First-principles data

PBEsol+DMFT run on MoPt2-type VPt2 (#71) finished: largest lasting magnetic moment of any d shell in the paramagnetic regime = 0.300 μB, max. d-shell μ_inst = 1.910 μB, m*/m_band = 1.269
DFT (PBEsol) run on Mg2Nb2Zr (I4/mmm) finished: average DOS within approximately ±0.2 eV of the Fermi level = 0.897 states/eV per atom, single-crystal elastic constant C11 = 161.6 GPa, single-crystal elastic constant C12 = 68.74 GPa, single-crystal elastic constant C13 = 48.94 GPa, single-crystal elastic constant C33 = 151.8 GPa, single-crystal elastic constant C44 = 38.83 GPa
r2SCAN meta-GGA run on HfTaNi6 (P-6m2) finished: unit-cell parameter a = 5.157 angstrom, unit-cell edge length c = 4.259 angstrom, mass per unit volume = 12.05 g cm⁻³, avg. NN distance rNN = 2.500 angstrom
DFT (PBEsol) run on tetragonal HfO2, under biaxial strain of +3% in the (110) plane finished: E_strain = 23.52 meV/atom, average in-plane normal stress (+ tensile, − compressive) = 11.06 GPa
MACE-MPA-0 (machine-learned potential) run on Pd5Ni (P4/mmm) finished: enthalpy of formation = 0.00 eV per atom
DFT (PBEsol) run on NbCu5 (#65) finished: V/N = 12.5 A^3/atom
PET-MAD-S 1.6 (machine-learned potential) run on SrCa3N2F2 (#166) finished: transverse wave speed cT in a polycrystalline solid = 3.659 km s⁻¹, Debye temperature from elastic constants = 474.4 K
PBEsol on HSE06 bands + spin-orbit coupling run on Na2Mg2PAs (#99) finished: directionally averaged electron mobility at 300 K = 233.0 cm2/V·s, μn (⊥ c, T = 300 K) = 257.1 cm2/V·s, electron mobility parallel to c at 300 K = 184.9 cm2/V·s, μh (300 K, directional average) = 17.00 cm2/V·s, μh (⊥ c, 300 K) = 21.85 cm2/V·s, μh,c (300 K) = 7.292 cm2/V·s
r2SCAN meta-GGA run on Y2VAu3 (R-3m) finished: enthalpy of formation = -0.51 eV per atom
PET-OMat-S (machine-learned potential) run on MgTi2Mo (#123) finished: lowest ω_opt(Γ) (< 0 if imaginary) = 126.7 cm⁻¹
r2SCAN+rVV10 run on Sr2PbO4 (#11) finished: V/N = 18.3 A^3/atom; vs measured: Sr2PbO4 (Pbam): volume = 15.47 Å³/atom (diffraction)
HSE06 hybrid DFT run on CoFBr (P21/m) finished: calculated band gap Eg = 3.49 eV
r2SCAN meta-GGA run on In3Al2P4Sb (#160), under biaxial strain of +3% in the (0001) plane finished: ε⊥ (normal to the (0001) plane) = -1.534 %
DFT-LDA run on TaAuZn4 (#191) finished: average DOS within approximately ±0.2 eV of the Fermi level = 0.374 states/eV per atom
DFT (PBEsol) run on KCdGaTe3 (#1) finished: enthalpy of formation = -0.45 eV per atom
rev-vdW-DF2 run on Ta4W (#166), uniaxial [11-20] strain of -4.5% finished: lowest ω_opt(Γ) (< 0 if imaginary) = 126.2 cm⁻¹